First-principles data

Compound & Symmetry & System & Theory & Remark & Result & measured \\
\hline
SnPbGeSi & I212121 & - & vdW-DF-C09 & doubtful: it includes the strain energy of another functional's geometry & energy of mixing from Sn2GeSi and Pb2GeSi in the I212121 structure -1.567 meV/atom & - \\
CuCdGaS3 & Cm & - & r²SCAN & doubtful & hole mass (harmonic mean over directions) 0.397 m_e & - \\
YAsO3 & R3m & - & HSE & - & theoretical band gap 5.58 eV & - \\
NiAlP & F-43m & - & PET-OMat-S (machine-learned potential) & - & bulk modulus 133 GPa & - \\
BaPdPt2O6 & Cmmm & - & GAM & - & bulk modulus 137 GPa & - \\
Na2LiPO4 & I-42m & - & GGA-PBEsol & - & theoretical band gap 3.99 eV & - \\
ordered AlP0.25As0.25Sb0.5 & R3m & strained +1.2% in shear between [1-100] and [11-20] & GGA-PBEsol & - & lowest optical phonon at the zone centre (negative if imaginary) 41.32 cm⁻¹ & - \\
Ba3Lu2O7 & I4/mmm & at 6 GPa & PET-MAD-S 1.6 (machine-learned potential) & without LO-TO splitting & highest zone-center phonon 617 cm-1 & - \\
Y4Ti4Ga3Ge & I4mm & - & r²SCAN & doubtful & bulk modulus 79 GPa & - \\
ordered HfRhAs0.5P0.5 & P-4m2 & - & SevenNet-0 (machine-learned potential) & - & elastic constant C44 12.36 GPa; Poisson's ratio (Hill average) 0.458; longitudinal speed of sound in a polycrystal 4.125 km/s; transverse speed of sound in a polycrystal 1.145 km/s; elastic Debye temperature 147.7 K & - \\
alpha-BiB3O6 & C2 & - & r²SCAN & - & lattice constant c 6.544 Å; density 4.945 g/cm³; mean distance to the nearest neighbour 1.447 Å; β of the conventional cell 105.1 ° & a = 7.116, b = 4.993, c = 6.508 Å (monoclinic, crystal structure from earlier work, on the paper's own axes), density 5.033 g/cm³ (α, single crystal) \\
BaPt2Zn4 & I4/mmm & - & GGA-PBEsol & - & volume 17.1 Å³/atom & - \\
HfSnO4 & Cmmm & -1.5% biaxial strain in the (100) plane & GGA-PBEsol & - & theoretical smallest direct gap 2.460 eV & - \\
ordered Zn0.8Cd0.2S0.6Se0.4 & I4mm & - & SevenNet-0 (machine-learned potential) & - & bulk modulus 63 GPa & - \\
Zn2SnSiN4 & I-4 & - & r²SCAN & - & static dielectric constant 10.6 & - \\
ordered Sn1.5Ge1.5N4 & R-3m & - & PET-MAD-S 1.6 (machine-learned potential) & - & shear modulus (Hill average) 119.2 GPa; Young's modulus (Hill average) 299.0 GPa; elastic constant C11 388.6 GPa; elastic constant C12 123.6 GPa; elastic constant C13 85.92 GPa; elastic constant C33 455.8 GPa & - \\